## Mn2WSi (Fm-3m, #225), compare: mixture
LDA results
calculated band gap in LDA: 0.00 eV

## SrLa7Zr6N14 (R-3, #148), compare: mixture
LDA results
calculated band gap in LDA: 0.00 eV

## YAl2 (I41/amd), compare: structure
LDA results
calculated band gap in LDA: 0.00 eV
measured: YAl2 (Fd-3m): band gap 0 eV (a metal, no gap)

## ordered inverse spinel magnesium indium oxide (P4122, #91), compare: mixture
LDA results
calculated band gap in LDA: 1.60 eV

## Ho3Ni6Ge2 (Im-3m, #229), compare: mixture
LDA results
remark: 4f levels left out
calculated band gap in LDA: 0.00 eV

## LiYMg6 (P-43m, #215), compare: mixture
LDA results
calculated band gap in LDA: 0.00 eV

## YNiGa2 (Cmcm, #63), compare: structure
LDA results
calculated band gap in LDA: 0.00 eV

## ZnIn6Al2SnN10 (P1), compare: mixture
LDA results
calculated band gap in LDA: 0.46 eV

## MnSiAs2O6 (P-1, #2), compare: mixture
LDA results
calculated band gap in LDA: 1.83 eV